Calculated properties

Q: What does r2SCAN give for orthorhombic In5Zn [Cmmm]?
A: The mass density is 7.279 g/cm^3, the mean nearest-neighbour distance is 3.182 Å, the lattice parameter a is 4.506 Å, the b lattice parameter is 14.41 Å, the unit-cell parameter c is 4.493 Å and the mean bond length between the Zn site and its 12 nearest neighbours is 3.209 Å.

Task: estimate the PBEsol result for tetragonal RhCo [P4/nmm].
Answer: average Fermi velocity 3.065 10⁵ m/s, spin polarization ratio near the Fermi energy -8.03 %, G_H 138.6 GPa, polycrystalline Young's modulus (Hill) 351.3 GPa, elastic stiffness constant C11 466.4 GPa and elastic stiffness constant C12 120.0 GPa

Q: What does HSE06+D3 give for orthorhombic CH3Cl [Cmc21]?
A: The theoretical E_g^dir is 7.266 eV.

Task: estimate the v2-sregTM result for VIr4Co3 [I4/mmm] (remark: doubtful).
Answer: N(E) within ~0.2 eV of E_F 0.990 states/eV per atom, spin polarization ratio near the Fermi energy -7.09 % and maximum local spin moment 1.676 Bohr magnetons

Q: What does PET-OMat-S (machine-learned potential) give for Al3NiS6 [R-3] (remark: without LO-TO splitting)?
A: The highest-frequency Γ mode without LO–TO splitting is 370 1/cm.

Q: What does r2SCAN give for rhombohedral CdPb4Se5 [R-3m] (remark: doubtful)?
A: The electron effective mass is 0.16 m_e.

Task: estimate the WC result for tetragonal NiZnN [P4/mmm].
Answer: average Fermi velocity 2.900 10⁵ m/s

Q: What does HSE06 give for monoclinic WMoZr6N12 [Cm] ([010] axis strained uniaxially by +0.5%)?
A: The theoretical VBM–CBM gap is 2.51 eV.

Q: What does PBEsol give for tetragonal SrRuO3 (SRO) [I4/mcm] (+2.4% biaxial strain parallel to (100))?
A: The N(E) within ~0.2 eV of E_F is 0.512 states/eV per atom, the spin polarization ratio near the Fermi energy is -20.58 %, the maximum local spin moment is 1.205 Bohr magnetons, the strain energy per atom is 11.56 meV/atom and the mean in-plane normal stress in the tension-positive convention is 6.549 GPa.
Measurements on unstrained SrRuO3 (Pnma) find an ordered moment of 1.4 μB (for Ru, neutron powder diffraction).

Q: What does r2SCAN-L give for tetragonal Pd6ZrLa [P4/mmm] ([100] axis strained uniaxially by +1.5%)?
A: The mean atomic volume is 17.7 Å³/atom.

Task: estimate the PBEsol result for tetragonal CoHf2 [I4/mcm] (lattice parameters set to Ta2Co values).
Answer: theoretical VBM–CBM gap 0.00 eV
Experiment gives unstrained CoHf2 (E9_3, Fd-3m) a band gap of 0 eV (a metal, no gap).

Task: estimate the HSE06 result for rhombohedral Al3GaIn3As7 [R3m].
Answer: mean atomic volume 25.1 Å³/atom

Q: What does optB88-vdW give for rhombohedral Ru7Mo6 [R-3m]?
A: The N(E) within ~0.4 eV of E_F is 1.094 states/eV per atom.

Task: estimate the r2SCAN result for monoclinic Ag3CuTi4Zr4 [Cm].
Answer: mean atomic volume 18.7 Å³/atom

Task: estimate the OFR2 result for tetragonal Al4Co5Ta [P4/mmm] (at 12 GPa).
Answer: theoretical VBM–CBM gap 0.00 eV

Q: What does MACE-MPA-0 (machine-learned potential) give for B19 TiPt [Pmma] (+3% uniaxial strain along [010])?
A: The strain energy per atom is 9.465 meV/atom and the uniaxial stress (+ tensile, − compressive) is 5.941 GPa.